Computed values

ordered Mg0.75Cd0.25S [P-43m, #215], uniaxial ε_[001] = -2.25%, ε⊥ = 0 / HLE17 / calculated bandgap energy: 3.8 eV
ZnTi5 [P-6m2], on the lattice of MgTi5 / HSEsol / calculated bandgap energy: 0.0 eV
Be1 Nb3 Ta2 [R-3m, #166] / LAK / calculated bandgap energy: 0.0 eV
zinc aluminum selenide [P-42m, #111] / evGW0@PBEsol / calculated bandgap energy: 3.5 eV [experiment: ZnAl2Se4 (I-4): band gap = 3.52 eV (13 K, optical energy gap)]